DFT results

[SevenNet-l3i5 (machine-learned potential)] ZrVS8 (space group P422, #89): elastic tensor component C44 = 25.39 GPa, max. Γ phonon freq. (computed cell) = 312.3 cm^-1
[LDA] HfTe2, neutral vacant Te site (Va(Te)) in a sheet, 36-atom supercell, Te-rich conditions (remark: doubtful: it includes the strain energy of another functional's geometry): ΔEf = 2.52 eV
[PBEsol] AuAgI2(11-20) surface (space group R3m, #160), 4.6 Å thick film: avg. NN distance rNN = 2.674 Å, z_max − z_min of the slab's atomic positions = 2.691 Å, minimum distance between any two atoms = 2.643 Å
[PBE] Zn4ZrP2As2 (space group P4/mmm), neutral As-on-Zn antisite, 36-atom cell (remark: doubtful: the average over energy may be far from the value at the Fermi level itself, and can even change the other way): density of states N(E) averaged over approximately EF ± 0.4 eV = 0.206 states/eV per atom
[PBEsol] Au3Cu (space group P4/mmm, #123), Cd substitutional on Cu (Cd(Cu)), site fraction 1/8: lattice constant a = 2.867 Å, lattice constant c = 7.706 Å, avg. dopant–NN distance (12 neighbors) = 2.796 Å, relative change in mean atomic volume = 1.690 %
[MACE-MPA-0 (machine-learned potential)] VWSi4 (space group Cmmm): formation energy from the elements = -0.40 eV/atom
[PET-OMat-S (machine-learned potential)] PtZnAl4 (space group I422, #97): V/N = 16.2 Å³/atom
[PBEsol] Co2HfSi2 (space group I4/mmm, #139): density of states N(E) averaged over approximately EF ± 0.4 eV = 0.547 states/eV per atom
[PBE] K3RbNi2O4 (space group Amm2, #38): arithmetic mean of the Voigt and Reuss shear moduli = 13.46 GPa, Hill-averaged Young's modulus = 34.52 GPa, max. Γ phonon freq. (computed cell) = 810.9 cm^-1, largest local magnetic moment (spin contribution) = 1.184 Bohr magnetons, Rb2NiO2–K2NiO2 mixing energy (I4/mmm endmembers as reference) = 5.802 meV per atom, Poisson's ratio νH in the Hill approximation = 0.283
[PBEsol] InAlN2(11-20) surface (space group P3m1, #156), 9.9 Å thick film: ionization energy = 5.37 eV
[PBE+SOC] Pd, (001) film, about 10 Å thick: electron work function = 5.06 eV
[TPSS] GaAl4Sb5(11-20) surface (space group R3m, #160), 8.7 Å thick film (remark: doubtful: it includes the strain energy of another functional's geometry): E_surf = 0.52 J m-2
[PBEsol+D3] Cd4ZnHgTe6 (space group Pm, #6): V/N = 32.5 Å³/atom
[LDA] YAlN2(11-20) surface (space group R-3m, #166), 9.6 Å thick film (remark: doubtful: it includes the strain energy of another functional's geometry): E_surf = 2.07 J m-2
[PBE] HfPtGe2 (space group Pmn21): lattice constant a = 3.856 Å, unit-cell parameter b = 5.853 Å, lattice constant c = 6.481 Å, mass per unit volume = 11.78 g/cc, avg. NN distance rNN = 2.647 Å, minimum distance between any two atoms = 2.606 Å
[PBE] Ta4WTiC6(010) surface (space group C2/m, #12), 4.7 Å thick film: E_surf = 3.46 J m-2
[PBEsol] KCu4Se3 (space group P4/mmm, #123), neutral vacant K site (Va(K)), 32-atom host supercell, chemical potentials taken from the elemental phases: ΔEf = 2.23 eV
[PBE] In2GaAlN4 (space group I-4, #82), Si substitutional on Ga (Si(Ga)), site fraction 1/4: energy of substitution = -0.96 eV
[PBEsol] BaSrTi2O6 (space group R3m, #160): max. Γ phonon freq. (computed cell) = 793.2 cm^-1
[PBEsol] ScGaAl2N4 (space group Pmm2, #25): lattice constant a = 4.257 Å, unit-cell parameter b = 4.259 Å, lattice constant c = 8.313 Å
[PBE+D3(BJ)] Te-I, P substitutional (P(Te)), 3.7% P substitution: theoretical gap between the highest occupied and lowest unoccupied levels = 0.000 eV
[PBE] SnGe2SeTe2 (space group Cm, #8): minimum distance between any two atoms = 2.748 Å
[r²SCAN] Pb2ZrTiO6 (space group P4mm): formation energy from the elements = -2.63 eV/atom
[PET-MAD-S 1.6 (machine-learned potential)] Be (space group P63/mmc, #194), neutral vacancy (Va(Be)), 36-atom host supercell, chemical potentials taken from the elemental phases: ΔEf = 1.02 eV; vs experimental value: Be (hcp, P63/mmc): vacancy formation energy = 0.86 eV
[PBE+D3(BJ)] SnPtS2Se2 (space group C2/m, #12), 2D sheet, 1L: cleavage energy Ecl = 0.45 J m-2
[r²SCAN] Sc4AlN5 (space group C2/m, #12): V/N = 10.8 Å³/atom
[HSE06@PBE] LiGaO2(001) surface (space group P41212, #92), 8.0 Å thick film: theoretical band gap = 4.37 eV; vs experimental value: bulk LiGaO2 (Pna21): band gap = 5.6 eV (powder, optical band gap)
[rigid-ion Morse (force field)] TiGeO4 (space group P63mc, #186): V/N = 22.0 Å³/atom
[PBEsol] δ-AuSn (space group P63/mmc), Bi substituting for Sn, 1 in 16: lattice constant a = 4.353 Å, lattice constant c = 5.541 Å, avg. dopant–NN distance (6 neighbors) = 2.944 Å, relative change in mean atomic volume = 0.932 %
[LAK] Nb5TeSeS2 (space group Cm, #8) (remark: doubtful: it includes the strain energy of another functional's geometry): formation energy from the elements = -0.68 eV/atom
[PBEsol] HfTiSi2C4 (space group P3m1), Ga substituting for Si (site 1 of 2), 1 in 8: lattice constant a = 3.248 Å, lattice constant c = 10.88 Å, avg. dopant–NN distance (4 neighbors) = 2.065 Å, relative change in mean atomic volume = 1.139 %
[PBEsol] Sb2AsS2 (space group C2/m, #12): lattice constant a = 10.63 Å, unit-cell parameter b = 3.957 Å, lattice constant c = 12.14 Å, mass per unit volume = 5.468 g/cc, avg. NN distance rNN = 2.486 Å, conventional unit cell angle β = 114.4 °; vs experimental value: density = 5.21 g/cm³ (pääkkönenite, X-ray density)